Measurements on RbCl (Fm-3m) find a longitudinal speed of sound of 3.08 km/s (298 K), a transverse speed of sound of 1.662 km/s (rock salt, 300 K, Hill average from single-crystal stiffnesses, ultrasonic pulse) and a Debye temperature of 169 K (NaCl structure, 298 K, from elastic constants).
Task: estimate the DFT-PBE result for rock-salt RbCl (Fm-3m).
Answer: longitudinal speed of sound in a polycrystal 3.025 km/s, transverse speed of sound in a polycrystal 1.694 km/s and elastic Debye temperature 167.5 K

Q: What does vdW-DF-C09 give for CaSi2 (Fm-3m)?
A: The density of states within about 0.2 eV of the Fermi level is 0.421 states/eV per atom, the mean Fermi velocity is 5.987 10⁵ m/s and the energy relative to the R-3m structure is 825.9 meV/atom.

Q: What does DFT-PBEsol give for Zn2STe (R3m)?
A: The bulk modulus is 61 GPa.

Q: What does PET-OMAD-S (machine-learned potential) give for t-lanthanum orthovanadate?
A: The lowest optical phonon at the zone centre (negative if imaginary) is 79.55 cm⁻¹.

Q: What does LAK give for Li2CaGeO4 (I-42m)?
A: The computed band gap is 5.2 eV.

As measured, SrSe (Fm-3m) has a volume of 30.23 Å³/atom (diffraction).
Q: What does DFT-PBEsol give for rock-salt strontium monoselenide (No. 225)?
A: The volume is 30 Å³/atom.

Q: What does PET-OMAD-S (machine-learned potential) give for CdHgSe2 (P-4m2)?
A: The lowest optical phonon at the zone centre (negative if imaginary) is 25.66 cm⁻¹.

Q: What does DFT-PBEsol give for AlTaC2 (R-3m)?
A: The phonon-limited resistivity at 300 K is 19 μΩ cm.

Task: estimate the DFT-PBEsol result for ordered InP0.5As0.5 (No. 115).
Answer: volume 27 Å³/atom

Task: estimate the PET-OMat-S (machine-learned potential) result for N1 W1 Zr1 (No. 156) (constrained to the ZrWC lattice).
Answer: elastic constant C44 59.85 GPa, Poisson's ratio (Hill average) 0.319, longitudinal speed of sound in a polycrystal 5.135 km/s, transverse speed of sound in a polycrystal 2.646 km/s and elastic Debye temperature 362.1 K

Task: estimate the DFT-PBEsol result for scandium mononitride (No. 186) (constrained to the GaN lattice).
Answer: mean distance to the nearest neighbour 1.939 Å and mean distance from the Sc site to its 4 nearest neighbours 1.947 Å

Q: What does TPSS give for Be2 Mg1 N2 (No. 164) (uniaxial [0001] strain of +1%)?
A: The energy relative to the unstrained cell is 0.869 meV/atom and the uniaxial stress, positive in tension is 3.744 GPa.